{"formula": "KAsSe2", "sg": "Cc, #9", "xc": "DFT-PBE", "average volume per atom [Å^3/atom]": 34.3, "measured": "KAsSe2 (P1): volume 30.79 Å³/atom (diffraction)"}
{"formula": "Pb3Bi2Te6", "sg": "R-3m, #166", "xc": "rev-vdW-DF2", "average volume per atom [Å^3/atom]": 34.5}
{"formula": "LiCeIrSi2", "sg": "P4/nmm", "xc": "DFT-r2SCAN", "average volume per atom [Å^3/atom]": 17.8}
{"formula": "CuVF8", "sg": "Cmmm, #65", "xc": "r2SCAN+U", "average volume per atom [Å^3/atom]": 12.0}
{"formula": "LiEuF3", "sg": "Pnma, #62", "xc": "DFT-r2SCAN", "average volume per atom [Å^3/atom]": 11.8}
{"formula": "Ca3Bi2Sb", "sg": "P63/mcm", "xc": "DFT-r2SCAN", "average volume per atom [Å^3/atom]": 34.0}
{"formula": "LiBeB2C2", "sg": "P63/mmc, #194", "xc": "DFT-r2SCAN", "average volume per atom [Å^3/atom]": 7.0}
{"formula": "AgIrF8", "sg": "P4212, #90", "xc": "DFT-PBE", "average volume per atom [Å^3/atom]": 22.3}